{"compound": "tetragonal ScCoC₂", "space_group": "P4/nmm", "method": "r2SCAN, at 300 K with vibrations", "r2SCAN volume at 300 K including vibrational effects [Å^3/atom]": 10.11}
{"compound": "orthorhombic BaMg₂Si₂O₇", "space_group": "Pnma", "method": "r2SCAN, at 300 K with vibrations", "r2SCAN volume at 300 K including vibrational effects [Å^3/atom]": 13.62, "measured": "BaMg2Si2O7 (C2/c): volume = 13.19 Å³/atom (diffraction)"}
{"compound": "hexagonal WOs₃", "space_group": "P6₃/mmc", "method": "r2SCAN, at 300 K with vibrations", "r2SCAN volume at 300 K including vibrational effects [Å^3/atom]": 14.52}
{"compound": "orthorhombic Nb₂Ni", "space_group": "Fmmm", "method": "r2SCAN, at 300 K with vibrations", "r2SCAN volume at 300 K including vibrational effects [Å^3/atom]": 15.51}
{"compound": "GeSi2", "space_group": "R-3m", "method": "r2SCAN, at 300 K with vibrations", "r2SCAN volume at 300 K including vibrational effects [Å^3/atom]": 21.02}
{"compound": "cubic ScNi", "space_group": "Pm3̄m", "method": "r2SCAN, at 300 K with vibrations", "r2SCAN volume at 300 K including vibrational effects [Å^3/atom]": 15.76, "measured": "volume = 15.94 Å³/atom (diffraction)"}
{"compound": "cubic La₃Tm", "space_group": "Pm3̄m", "method": "r2SCAN, at 300 K with vibrations", "r2SCAN volume at 300 K including vibrational effects [Å^3/atom]": 35.57}
{"compound": "BeB2O4", "space_group": "P-1", "method": "r2SCAN, at 300 K with vibrations", "r2SCAN volume at 300 K including vibrational effects [Å^3/atom]": 7.20}
{"compound": "orthorhombic NaBa₃Nd₃Si₆O₂₀", "space_group": "Ama2", "method": "r2SCAN, at 300 K with vibrations", "r2SCAN volume at 300 K including vibrational effects [Å^3/atom]": 15.46}
{"compound": "trigonal LaSbSiO₆", "space_group": "P312", "method": "r2SCAN, at 300 K with vibrations", "r2SCAN volume at 300 K including vibrational effects [Å^3/atom]": 12.74}
{"compound": "orthorhombic SrNiAl₂", "space_group": "Cmcm", "method": "r2SCAN, at 300 K with vibrations", "r2SCAN volume at 300 K including vibrational effects [Å^3/atom]": 21.13}
{"compound": "rhombohedral Y₆IrO₁₂", "space_group": "R3̄", "method": "r2SCAN, at 300 K with vibrations", "r2SCAN volume at 300 K including vibrational effects [Å^3/atom]": 13.63}
{"compound": "cubic nickel(II) sulfide (NiS)", "space_group": "P2₁3", "method": "r2SCAN, at 300 K with vibrations", "r2SCAN volume at 300 K including vibrational effects [Å^3/atom]": 15.41, "measured": "NiS (R3m): volume = 13.96 Å³/atom (diffraction)"}
{"compound": "rhombohedral ordered Mg₀.₈Cd₀.₂S", "space_group": "R3̄m", "method": "r2SCAN, at 300 K with vibrations", "r2SCAN volume at 300 K including vibrational effects [Å^3/atom]": 18.49}
{"compound": "monoclinic Li₆BeO₄", "space_group": "C2/c", "method": "r2SCAN, at 300 K with vibrations", "r2SCAN volume at 300 K including vibrational effects [Å^3/atom]": 8.12}
{"compound": "TbB3O6", "space_group": "Pbcn", "method": "r2SCAN, at 300 K with vibrations", "r2SCAN volume at 300 K including vibrational effects [Å^3/atom]": 9.88, "measured": "TbB3O6 (C2/c): volume = 9.72 Å³/atom (293 K, diffraction)"}
{"compound": "triclinic Y₇ZrW₄N₁₆", "space_group": "P1̄", "method": "r2SCAN, at 300 K with vibrations", "r2SCAN volume at 300 K including vibrational effects [Å^3/atom]": 15.31}
{"compound": "trigonal magnesium orthosilicate (Mg₂SiO₄)", "space_group": "P3̄m1", "method": "r2SCAN, at 300 K with vibrations", "r2SCAN volume at 300 K including vibrational effects [Å^3/atom]": 10.58, "measured": "Mg2SiO4 (Pnma): volume = 10.37 Å³/atom (295 K, diffraction)"}
{"compound": "tetragonal sodium azide (NaN₃)", "space_group": "I4/mcm", "method": "r2SCAN, at 300 K with vibrations", "r2SCAN volume at 300 K including vibrational effects [Å^3/atom]": 13.10}
{"compound": "tetragonal Ta₂Fe₄ZnSi", "space_group": "P4/mmm", "method": "r2SCAN+rVV10, at 300 K with vibrations", "r2SCAN volume at 300 K including vibrational effects [Å^3/atom]": 12.25}
{"compound": "BeGaBO4", "space_group": "I-4", "method": "r2SCAN, at 300 K with vibrations", "r2SCAN volume at 300 K including vibrational effects [Å^3/atom]": 8.71}
{"compound": "thiogallate-type cadmium thioaluminate", "method": "r2SCAN, at 300 K with vibrations", "r2SCAN volume at 300 K including vibrational effects [Å^3/atom]": 22.93, "measured": "volume = 22.82 Å³/atom (diffraction)"}
{"compound": "ScGa3S6", "space_group": "P-31c", "method": "r2SCAN, at 300 K with vibrations", "r2SCAN volume at 300 K including vibrational effects [Å^3/atom]": 29.40}
{"compound": "tetragonal MnNiAl₂", "space_group": "I4/mmm", "method": "r2SCAN, at 300 K with vibrations", "r2SCAN volume at 300 K including vibrational effects [Å^3/atom]": 12.97}
{"compound": "hexagonal TiTa₃Al₃", "space_group": "P6̄m2", "method": "r2SCAN, at 300 K with vibrations", "r2SCAN volume at 300 K including vibrational effects [Å^3/atom]": 16.67}
{"compound": "hexagonal PdPb", "space_group": "P6₃/mmc", "method": "r2SCAN, at 300 K with vibrations", "r2SCAN volume at 300 K including vibrational effects [Å^3/atom]": 22.32}
{"compound": "rhombohedral Eu₂Cu₃Ag₆In₈", "space_group": "R3̄m", "method": "r2SCAN, at 300 K with vibrations", "r2SCAN volume at 300 K including vibrational effects [Å^3/atom]": 20.79}
{"compound": "orthorhombic Li₄ZnGa₂", "space_group": "Cmcm", "method": "r2SCAN, at 300 K with vibrations", "r2SCAN volume at 300 K including vibrational effects [Å^3/atom]": 15.19}
{"compound": "tetragonal ordered K₁.₅Na₁.₅Bi", "space_group": "P4/nmm", "method": "r2SCAN+rVV10, at 300 K with vibrations", "r2SCAN volume at 300 K including vibrational effects [Å^3/atom]": 33.13}
{"compound": "monoclinic ordered Ga₁.₅Al₁.₅O₄", "space_group": "Cm", "method": "r2SCAN, at 300 K with vibrations", "r2SCAN volume at 300 K including vibrational effects [Å^3/atom]": 11.04}
{"compound": "tetragonal yttrium tetraboride (YB₄)", "space_group": "P4/mbm", "method": "r2SCAN, at 300 K with vibrations", "r2SCAN volume at 300 K including vibrational effects [Å^3/atom]": 10.26, "measured": "volume = 10.16 Å³/atom (diffraction)"}
{"compound": "Mg2VP3N8", "space_group": "R3", "method": "r2SCAN, at 300 K with vibrations", "r2SCAN volume at 300 K including vibrational effects [Å^3/atom]": 11.50}